revPBE gives a CoAgCu3(010) slab in No. 44 (3.6 Å film) an electron work function of 4.28 eV.
MACE-MPA-0 (machine-learned potential) gives a neutral Al vacancy (next to 4 Ag and 8 Al) in AgAl3 in No. 12 (36-atom cell, Ag-rich) a ΔE_f of 0.24 eV.
r²SCAN gives a neutral Pd vacancy (4-fold site) in Pd6Si2Ge in No. 143 (27-atom cell) a density of electronic states g(E) within roughly 0.4 eV on either side of the Fermi level of 0.220 states/eV per atom.
rev-vdW-DF2 predicts that a nanosheet of PbSe in No. 63 (1 layer) has an ionization energy of 4.66 eV.
r2SCAN+D4 gives a nanosheet of Bi3SbTe6 in No. 8 (2 layers) a calculated E_g^dir of 0.688 eV.
rev-vdW-DF2 gives a nanosheet of α-TiCl3 (1 layer) a cleavage energy of 0.23 J/m².
DFT-LDA predicts that AlBN2 in No. 156 (remark: doubtful: it includes the strain energy of another functional's geometry) has a formation energy of -1.27 eV per atom.
MACE-MPA-0+D3(BJ) (machine-learned potential) gives ordered Cd0.25Zn0.75O in No. 38 an average volume per atom of 13.8 Å3/atom.
r2SCAN+rVV10 gives O at the N position (next to 3 Sb) in SbBN2 in No. 164 (1 in 16) (remark: doubtful) a net spin magnetisation per cell of 0.440 μ_B and a maximum local spin moment of 0.078 μ_B.
DFT-LDA predicts that ordered Ti0.5Hf0.5WSi2 in No. 25 has a density of electronic states g(E) within roughly 0.4 eV on either side of the Fermi level of 0.475 states/eV per atom.
PBE+D3(BJ) gives Br substituting for S (next to 3 V) in WVS4 in P-6m2 (1 in 16) a lattice parameter along the a axis of 3.153 angstrom, a lattice parameter c of 11.99 angstrom, a mean dopant–neighbour distance over the 3 closest atoms of 2.543 angstrom and a relative variation of the volume per atom of 1.442 %.
PET-OMAD-S+D3(BJ) (machine-learned potential) predicts that Y3Sc2InN6 in No. 8 has an incompressibility of 178 GPa.
PBE+U predicts that a neutral Cs vacancy in Cs2MnF6 in No. 225 (36-atom cell) has a net spin magnetisation per cell of 11 μ_B and a maximum local spin moment of 2.740 μ_B.
MACE-MPA-0+D3(BJ) (machine-learned potential) predicts that Sc2GeSiO7 in No. 8 has an average volume per atom of 12.1 Å3/atom.
DFT-LDA predicts that Hf2Ti3CN4 in R-3m has a density of electronic states g(E) within roughly 0.4 eV on either side of the Fermi level of 0.374 states/eV per atom.
GGA-PBEsol gives AlPO4 in No. 4 a lattice parameter along the a axis of 5.038 angstrom, a b lattice parameter of 8.424 angstrom, a lattice parameter c of 5.117 angstrom, a density ρ of 2.141 g/cm^3, a mean distance to the closest neighbouring atom of 1.566 angstrom and a conventional unit-cell parameter β of 119.4 °. In experiments on AlPO4 (berlinite, P3121), the density is 2.58 g/cm³.
GGA-PBE gives the (010) surface of LiSbSe2 in Cm (11.4 Å film) an ionization energy of 4.95 eV.
r²SCAN predicts that a Sr2CuO4(001) slab in No. 139 (6.0 Å film) (remark: doubtful) has a density of electronic states g(E) within roughly 0.2 eV on either side of the Fermi level of 0.291 states/eV per atom.
GGA-PBEsol gives a neutral As vacancy in pyrite-type NiAs2 (24-atom cell) a density of electronic states g(E) within roughly 0.4 eV on either side of the Fermi level of 0.394 states/eV per atom.
DFT-LDA gives neutral antisite Al on the Sb sublattice in InAlNSb in No. 160 (28-atom cell) (remark: doubtful) a density of electronic states g(E) within roughly 0.4 eV on either side of the Fermi level of 0.214 states/eV per atom.
EAM (force field) gives a Pd(001) slab in No. 227 (4.8 Å film) an E_surf of 1.70 J/m². Experiment gives Pd (fcc, Fm-3m) a mean surface energy of 2.1 J/m².
GGA-PBEsol predicts that BiAs7 in No. 160 has an average volume per atom of 23.3 Å3/atom.
vdW-DF predicts that an ordered Hf0.2Zr0.8N(010) slab in No. 71 (6.8 Å film) (remark: doubtful) has a density of electronic states g(E) within roughly 0.2 eV on either side of the Fermi level of 0.373 states/eV per atom.
r²SCAN gives YNbO4 in No. 4 an average volume per atom of 12.0 Å3/atom. When YNbO4 (C2/c) is measured, the volume is 12.22 Å³/atom (diffraction).